Calculated properties

Fr₂MgH₄ in I4/mmm, tetragonal, neutral vacancy on the H sublattice (V_H) (6-fold site), pure-element reservoirs, 35-atom supercell by r2SCAN+D3(BJ)-ATM -> defect formation energy 1.2 eV
RhPt in R3̄m, rhombohedral, (101̄1) surface plane, 4.7 Å thick by WC -> average DOS within approximately ±0.2 eV of the Fermi level 1.907 states/eV per atom
Ru5Rh, (100) film, about 12 Å thick ({10-11} on the underlying hexagonal axes), with Co for the outermost Ru by r²SCAN -> average DOS within approximately ±0.2 eV of the Fermi level 1.046 states/eV per atom, spin polarisation near the Fermi level -6.17 %, maximum site-projected spin moment 1.974 μ_B
Ba₂SrSi₃O₉ in R3̄m, rhombohedral by HSE06 -> calculated energy band gap 5.8 eV
V₆Au in R3̄, rhombohedral, (101̄0) surface plane, 16.1 Å thick by r²SCAN -> surface energy 2.5 J m-2
La₃Ir₂PtSn₃ in P6̄2m, hexagonal, (101̄0) surface plane, 19.4 Å thick by PBEsol -> calculated energy band gap 0.0 eV
trigonal LiNbO₃ by HSE06 -> calculated maximum gap around the Fermi energy 5.027 eV, calculated occupied-unoccupied gap 5.027 eV [measured: optical gap = 3.85 eV (optical absorption)]
In₄AlP₃Sb₂ in I4̄m2, tetragonal, (100) surface plane, 6.4 Å thick by AM05 (remark: doubtful: it includes the strain energy of another functional's geometry) -> surface energy 0.6 J m-2
B-Ta₂O₅, (001) surface plane, 10.7 Å thick by SG4 (remark: doubtful: it includes the strain energy of another functional's geometry) -> surface energy 1.7 J m-2
ordered Mg₀.₃₇₅Zn₀.₆₂₅O in R3m, rhombohedral, Ca dopant on a Mg site (Ca_Mg) (site 3 of 3), substituted fraction x = 1/9 by BEEF-vdW (remark: doubtful: it includes the strain energy of another functional's geometry) -> substitution energy 0.0 eV
CaRh₂Ge₂ in I4/mmm, tetragonal, (100) surface plane, 4.1 Å thick by HSE06 -> E_vac − EF 4.3 eV
ScZr₂Zn₃ in P4/mmm, tetragonal by PBEsol -> calculated energy band gap 0.0 eV
Ba₃Mg₄La in P4/mmm, tetragonal, (110) surface plane, 5.9 Å thick by r²SCAN -> E_vac − EF 2.6 eV
Nb2O3 in C2/c by PBEsol -> average DOS within approximately ±0.2 eV of the Fermi level 0.283 states/eV per atom
Ga₅N₂P₂As in Imm2, orthorhombic by HISS -> average electron effective mass 0.15 mₑ
NaTePO5 in P-1 by r²SCAN -> lattice parameter a 5.609 Å, b lattice parameter 6.519 Å, unit-cell parameter c 6.803 Å, density 4.132 g/cc, nearest-neighbor distance averaged over all atoms 1.723 Å, avg. distance from P to its 4 NNs 1.542 Å
chalcopyrite CuBSe₂ in I4̄2d, tetragonal, (110) surface plane, 3.7 Å thick by TASK -> calculated lowest direct band-gap energy E_dir 2.462 eV
RhPt₃ in R3̄m, rhombohedral, (112̄0) surface plane, 4.1 Å thick by r²SCAN -> surface energy 2.3 J m-2
ordered Sn₀.₅Si₀.₁₂₅Ge₀.₃₇₅ in Pm, monoclinic, neutral antisite Si on the Ge sublattice (Si_Ge) (next to 1 Si and 3 Sn), pure-element reservoirs, 32-atom supercell by vdW-DF2 (remark: doubtful: it includes the strain energy of another functional's geometry) -> defect formation energy 0.0 eV
Y₂ZnAl in P4/mmm, tetragonal, neutral vacancy on the Y sublattice (V_Y), pure-element reservoirs, 32-atom supercell by SOGGA (remark: doubtful: it includes the strain energy of another functional's geometry) -> defect formation energy 2.7 eV
AuI in Cmme, orthorhombic, S dopant on an I site (S_I), substituted fraction x = 1/16 by PET-OMat-S (machine-learned potential) (remark: doubtful: it includes the strain energy of another functional's geometry) -> substitution energy 0.9 eV
Ag₂SiAs₂ in I4̄2d, tetragonal, (110) surface plane, 9.6 Å thick by r²SCAN -> ionisation energy 5.2 eV
Hf₃TaSiGe in Aem2, orthorhombic by MS-PBEl -> calculated energy band gap 0.0 eV
V4InC2As in P-6m2 by PBEsol+DMFT -> long-time d-shell moment in the paramagnet (maximum over sites) 0.174 μ_B, largest unscreened (instantaneous) d-shell local moment 1.813 μ_B, m*/m_band 1.225
ScOBr, Ti substituting for Sc in a sheet, 1 in 8 by HSEsol -> calculated maximum gap around the Fermi energy 2.667 eV, calculated occupied-unoccupied gap 2.667 eV, net spin magnetization integrated over the cell 1 μ_B, maximum site-projected spin moment 0.758 μ_B
TlInF₃ in C2/m, monoclinic, (110) surface plane, 4.2 Å thick by vdW-DF-cx -> CBM depth below vacuum 3.2 eV
SnZnHg₂S₄ in P4̄2m, tetragonal by r2SCAN+rVV10 (remark: doubtful: the gap is so narrow that the bands may be inverted) -> average electron effective mass 0.43 mₑ
LaZn₅Ga₂ in Immm, orthorhombic, Al dopant on a Ga site (Al_Ga), substituted fraction x = 1/8 by PBEsol -> substitution energy 0.3 eV
HfZrSn in P4/nmm, tetragonal by N12 -> E_form -0.5 eV atom⁻¹
MnAl10Au2 in C2/m, far pair by LDA -> average DOS within approximately ±0.4 eV of the Fermi level 0.511 states/eV per atom, spin polarisation near the Fermi level -7.03 %, net spin magnetization integrated over the cell 0.535 μ_B, maximum site-projected spin moment 0.505 μ_B
AuAgIn in P4/nmm, tetragonal by BEEF-vdW -> average DOS within approximately ±0.2 eV of the Fermi level 0.335 states/eV per atom
RbAgO₂ in C2/c, monoclinic, P dopant on an O site (P_O), substituted fraction x = 1/16 by BEEF-vdW -> net spin magnetization integrated over the cell 1 μ_B, maximum site-projected spin moment 0.372 μ_B